Simulation summary

When a (010)-oriented surface of Sb2Sc2SeTe5 in Cm (slab thickness = 6.0 Å) is calculated with PBEsol, the nearest-neighbor distance averaged over all atoms is 2.777 angstrom, the vertical distance between the film's topmost and bottommost nuclei is 7.804 angstrom and the minimum nearest-neighbour distance is 2.567 angstrom.

When MgS (Fm-3m) is measured, the formation enthalpy is -84.39 kcal/mol (298 K). We ran r2SCAN on rocksalt magnesium sulphide and found that its ΔEf is -1.68 eV per atom.

We ran PBE0@PBE on Ge5SSeTe3 in Cm and found that its calculated E_gap is 1.47 eV.

When BiGaTe3 in C2/m is calculated with PBEsol+D3, the density of states N(E) averaged over approximately EF ± 0.4 eV is 0.495 states/eV per atom.

We ran LDA on N substituting for Se (N_Se) (next to 3 Mo) in MoS2Se2W in P3m1 (1/8 substitution) (remark: doubtful: it includes the strain energy of another functional's geometry) and found that its substitution energy is 0.34 eV.

When AgAlSeTe in C2 is calculated with PBEsol, the cell length a is 8.646 angstrom, the unit cell dimension b is 11.52 angstrom, the c is 6.044 angstrom, the theoretical density is 5.267 g/cm3, the nearest-neighbor distance averaged over all atoms is 2.527 angstrom and the average distance from Al to its 4 nearest neighbors is 2.517 angstrom.

When a neutral Si vacancy in GeSi2O6 in C2 (36-atom cell) is calculated with PBEsol, the average displacement of first-nearest-neighbor atoms away from the defect site is -0.103 angstrom and the largest displacement magnitude among host-lattice atoms is 0.502 angstrom.

We ran PET-OMat-S (machine-learned potential) on a (110)-oriented surface of full-Heusler AlCo2Cr (slab thickness = 4.0 Å) and found that its surface energy σ is 2.21 J/m².

When Sb substituting for Se (Sb_Se) (site 1 of 2) in Mo2SSe2Te in P-3m1 (1/12 substitution) is calculated with PBE+D3(BJ), the calculated gap between the highest occupied and lowest unoccupied levels is 0.000 eV.

In the lab, C (graphene, P63/mmc) shows a work function of 4.6 eV (monolayer). When a sheet of graphite (C) in P63/mmc (1 layer) is calculated with PBE (remark: doubtful), the WF is 4.14 eV.

We ran PBE on Ga4SSeTe6Tl4 in Amm2 and found that its electron effective mass m* is 0.54 m₀.

When CaO12Pb2SrTi4 in I4/mmm is calculated with r2SCAN (remark: doubtful), the harmonic mean of the directional hole effective masses is 1.410 m₀.

We ran PBEsol on KLiNb2O6 in R3 and found that its ΔEf is -2.61 eV per atom.

When a (100)-oriented surface of SeTe2 in C2 (slab thickness = 14.4 Å) is calculated with LDA+SOC, the conduction band minimum below the vacuum level is 4.41 eV.

When Ta3Nb2 in C2/m is calculated with PBEsol (remark: doubtful: it includes the strain energy of another functional's geometry), the ΔEf is 0.01 eV per atom.

When Al6As2PSb3 in P31m is calculated with PBEsol, the incompressibility is 62 GPa.

When a (10-10)-oriented surface of 4H-silicon carbide (10.7 Å film with H-terminated surfaces) is calculated with PET-MAD-S 1.6+D3(BJ) (machine-learned potential), the E_surf with the bulk solid and H2 molecules as reference states is 0.297 J/m².

When a (101)-oriented surface of Pb2Rh in I4/mcm (slab thickness = 11.2 Å) is calculated with r2SCAN (remark: doubtful: it includes the strain energy of another functional's geometry), the surface energy σ is 0.61 J/m².

We ran PBE on Au substituting for Mg (Au_Mg) (14-fold site) in CdLi4Mg3 in R-3m (8.33% Au-doped) (remark: doubtful: the cell isn't fully relaxed) and found that its density of states N(E) averaged over approximately EF ± 0.4 eV is 0.357 states/eV per atom.

We ran PBE on a slab model of the (11-20) surface of calcium disilicide (thickness ≈ 10 Å) and found that its density of states N(E) averaged over approximately EF ± 0.2 eV is 0.265 states/eV per atom.

When Bi substituting for Si (Bi_Si) (site 1 of 3) in GeSi4Sn3 in P2 (12.5% Bi-doped) is calculated with r2SCAN, the cell length a is 6.021 angstrom, the unit cell dimension b is 5.928 angstrom, the c is 6.048 angstrom, the mean distance between the dopant and its 4 nearest neighbours is 2.762 angstrom and the atomic volume change ΔΩ/Ω0 is 5.661 %.

We ran PBEsol on Ga substituting for Al in Pt6ZnAl in P4/mmm (1 in 4) and found that its density of states N(E) averaged over approximately EF ± 0.4 eV is 0.685 states/eV per atom.

We ran r2SCAN+rVV10 on MoS4Ti in P-1 and found that its atomic volume is 18.4 Å^3/atom.

When the (001) surface of tetragonal scheelite BiVO4 in I41/a (5.8 Å film) is calculated with HSE03, the calculated E_gap is 3.70 eV.